KBBF (KBe2(BO3)F2): theory against experiment

### Density
| source | value | notes |
|---|---|---|
| PBE | 2.285 g/cm³ | calculated |
| HSE06 | 2.35 g/cm³ | calculated |
| lab | 2.4 g/cm³ | single crystal |
| lab | 2.41 g/cm³ | single crystal |

### Lattice constant c
| source | value | notes |
|---|---|---|
| PBE | 19.49 Å | calculated |
| lab | 18.744 Å | - |

### Band gap
| source | value | notes |
|---|---|---|
| PBEsol | 5.96 eV | calculated |
| revPBE+D3(BJ) | 6.39 eV | calculated |
| GW (G0W0@PBE) | 9.03 eV | calculated |
| HSE06 | 7.86 eV | calculated |
| r2SCAN | 6.62 eV | calculated |
| HSE06@PBE | 7.78 eV | calculated |
| an optimally tuned hybrid | 10.46 eV | calculated |
| PBEsol+D3(BJ) | 5.96 eV | calculated |
| GLLB-SC | 10.93 eV | calculated |
| PBE0@PBE | 8.55 eV | calculated |
| LDA | 5.71 eV | calculated |
| PBE | 6.04 eV | calculated |
| lab | 8.43 eV | optical gap, UV absorption edge |

### Volume
| source | value | notes |
|---|---|---|
| MACE-MPA-0 (machine-learned potential) | 12.78 Å³/atom | calculated |
| PET-MAD-S 1.6 (machine-learned potential) | 11.73 Å³/atom | calculated |
| SevenNet-l3i5 (machine-learned potential) | 12.43 Å³/atom | calculated |
| PBE | 12.43 Å³/atom | calculated |
| r2SCAN | 11.6 Å³/atom | calculated |
| HSE06 | 12.08 Å³/atom | calculated |
| lab | 11.78 Å³/atom | diffraction |

### Lattice constant a
| source | value | notes |
|---|---|---|
| PBE | 4.459 Å | calculated |
| lab | 4.427 Å | diffraction |
| lab | 4.429 Å | R32 layered structure, 300 K, synchrotron powder XRD |